Computed values

| formula | symmetry | system | theory | remark | result | experimental value |
|---|---|---|---|---|---|---|
| hexagonal Si3Ti5 | - | spin-orbit: if heavy | r²SCAN | - | resistivity at 300 K of a square wire 8 nm wide in r2SCAN, with any correction for spin-orbit coupling 38.5 μΩ cm | - |
| Mg4NiO5 | P63/mmc | - | r2SCAN+U | - | bulk modulus 174 GPa | - |
| Mn2HTe | P21 | double counting: fixed, bands: r2scan, kelvin: 600, wavelength: 5000 | r2SCAN+DMFT at 600 K with no U on the anions and a fixed double counting | - | paramagnet's gap in DMFT's optics 0.0 eV; reflectance at 5000 nm by DMFT 64 %; absorption coefficient at 5000 nm by DMFT 11.8 per μm; weight of the conductivity under 0.5 eV by DMFT, as a share of the bands' 49 %; solar absorptance of a flat surface by DMFT 62 %; daylight transmittance of a metal's 10 nm film by DMFT 48 % | - |
| Ni10O16Si3 | R-3m | - | HSE | - | computed least direct gap 4.59 eV | - |
| Ca2CuO6Os | P-1 | - | r2SCAN+U | the magnetic order is undecided | largest atomic moment 0.84 μB; magnetisation 0.10 T; size of the spin polarisation at Fermi level 100 %; lead of parallel spins over the best other order -75.7 meV per magnetic atom | - |
| CoMg15O16 | P4/mmm | - | Boltzmann equation in r2SCAN+U | without scattering by spins | ratio of the best direction's lattice thermal conductivity to the worst's at 300 K by the Boltzmann equation in r2SCAN+U 1.06; lattice thermal conductivity in its worst direction at 300 K by the Boltzmann equation in r2SCAN+U 33.20 W/(m K); mean lattice thermal conductivity in r2SCAN+U at 300 K 34.5 W/(m K) | - |
| AsSb3Zn2 | P41 | temperature: 300 | r²SCAN | - | lattice thermal conductivity along c at 300 K by the Boltzmann equation in r2SCAN 4.75 W/(m K) | - |
| As2BaZn2 | Pnma | wavelength: 850, thickness: 1500, diameter: 30, bias: 3, gap: HSE06, bands: hse06 | a photodiode's simulation (drift-diffusion, with HSE06's gap and carriers and r2SCAN's spectrum) | - | photodiode bandwidth 5.81 GHz; quantum efficiency at 850 nm 99 %; bandwidth-efficiency product 5.74 GHz; saturation current density 829.3 A/cm² | - |
| B2 TcV | - | - | GGA-PBEsol | - | volume 13.3 Å³ per atom | volume = 13.77 Å³/atom (diffraction) |
| Bi2FeGaO6 | P1 | - | r2SCAN+U | - | shear modulus 46 GPa; Young's modulus 116 GPa | - |
| Pt2ZnGa2 | P-3m1 | (0001) surface | r²SCAN | - | surface energy 1.19 J/m² | - |
| CdCu2S2Se2Sn | C2 | - | HSE | - | computed least direct gap 0.86 eV | - |
| Ca6N14Ta5Ti3 | P-3m1 | - | r2SCAN, for the best-conducting or the mean polarisation | - | energy of the lowest plasmon for the best-conducting or the mean polarisation 1.71 eV | - |
| Ga2KO4Rb | Pbca | - | HSE | - | computed least direct gap 4.86 eV | - |
| AlIrSc | Cmcm | - | r²SCAN | - | density 8.52 g/cm³; energy above competing phases 71 meV/atom; cohesive energy 5.90 eV/atom; states at Fermi level 0.59 per eV per atom | - |
| AgGaGeP4Si | I-4 | - | r2SCAN+rVV10 | - | computed least direct gap 0.94 eV | - |